DFT results

crystal	functional	theoretical widest gap near the Fermi level [eV]	theoretical gap between filled and empty levels [eV]	experimental value
monoclinic GaAlO3	r²SCAN	3.631	3.631	GaAlO3 (alloy, R-3c): band gap = 6.45 eV (film, XPS energy-loss onset)